| Compound | Space group | System | experiment | Method | Cell volume per atom [Å^3/atom] |
|---|---|---|---|---|---|
| TaNb3 | P4/mmm | - | - | PBEsol | 18 |
| Sr₂ZnN₂ | No. 139 | +2.25% biaxial strain in the (001) plane | unstrained Sr2ZnN2 (I4/mmm): volume 19.24 Å³/atom (diffraction) | PBEsol | 19 |
| SrSn₃Te₄ | No. 221 | - | - | LDA | 31 |
| AlB2-type ScB2 | P6/mmm | at 1.5 GPa | ScB2 (P6/mmm) at ambient pressure: volume 10.08 Å³/atom (diffraction) | r²SCAN | 10 |
| ordered Hf₀.₂₅Zr₀.₇₅N | No. 123 | - | - | PBE | 12 |
| Nowotny–Juza LiMgAs | - | - | - | PET-OMat-S (machine-learned potential) | 20 |
| epsilon-FeSi | - | - | - | PBE | 11 |
| D022 TaAl₃ | - | -3.6% biaxial strain in the (110) plane | unstrained TaAl3 (I4/mmm): volume 15.75 Å³/atom (293 K, diffraction) | r²SCAN | 15 |
| Ti₂HfCN₂ | No. 139 | - | - | PBEsol | 10 |
| Ta₂MoB₆ | No. 166 | - | - | rSCAN | 9 |
| 4H-Ge | P63/mmc | - | Ge (Fd-3m): volume 22.64 Å³/atom (298 K, diffraction) | LDA | 22 |
| NaCl-type SrTe | - | - | - | LDA | 35 |
| CrB-type TaB | - | - | volume 11.21 Å³/atom (diffraction) | RPBE | 12 |
| antiperovskite Sc₃InB | No. 221 | - | volume 18.96 Å³/atom (diffraction) | rev-vdW-DF2 | 20 |
| ordered Sc₀.₅In₀.₅N | No. 166 | - | - | SCAN | 12 |
| Pb2HgTe3 | P-3m1 | - | - | PBEsol | 31 |
| YB6 | Pm-3m | at 5 GPa | - | PBEsol | 9 |
| Os₂Al₃ | No. 139 | - | - | LDA | 13 |
| LaAuGe | P63mc | - | volume 23.45 Å³/atom (diffraction) | PBEsol | 23 |
| scheelite-type SrMoO4 | I41/a | - | volume 14.59 Å³/atom (diffraction) | LDA | 14 |
| IrO2 | P42/mnm | at 12 GPa | IrO2 (P42/mnm) at ambient pressure: volume 10.68 Å³/atom (diffraction) | PBEsol | 10 |
| KO3Br | R3m | - | volume 16.95 Å³/atom (diffraction) | r²SCAN | 17 |
| shandite-type Ni3Sn2S2 | R-3m | - | volume 16.19 Å³/atom (diffraction) | PBE | 17 |
| chalcopyrite CuGaSe₂ | No. 122 | - | volume 21.76 Å³/atom (293 K, diffraction) | PBEsol | 22 |
| A-La₂O₃ | - | -1.2% uniaxial strain along [0001] | unstrained La2O3 (Ia-3): volume 18.62 Å³/atom (diffraction) | PET-MAD-S 1.6 (machine-learned potential) | 16 |
| B2 RuTi | - | - | volume 14.42 Å³/atom (diffraction) | PBEsol | 14 |
| NaSbF₆ | No. 225 | at 5 GPa | NaSbF6 (Fm-3m) at ambient pressure: volume 17.13 Å³/atom (diffraction) | PBEsol | 16 |
| Nb₂FeRuSb₂ | No. 115 | - | - | PET-OMAD-S (machine-learned potential) | 18 |
| CuAu-ordered In₀.₅Ga₀.₅P | - | - | - | PET-OMat-S (machine-learned potential) | 24 |
| LiLuO₂ | No. 141 | - | - | r²SCAN | 12 |
| A15 Mo₃Ga | No. 223 | - | volume 15.06 Å³/atom (65 K, diffraction) | MACE-MPA-0 (machine-learned potential) | 15 |
| AlBAs₂ | No. 160 | -2.25% biaxial strain in the (0001) plane | - | PBEsol | 18 |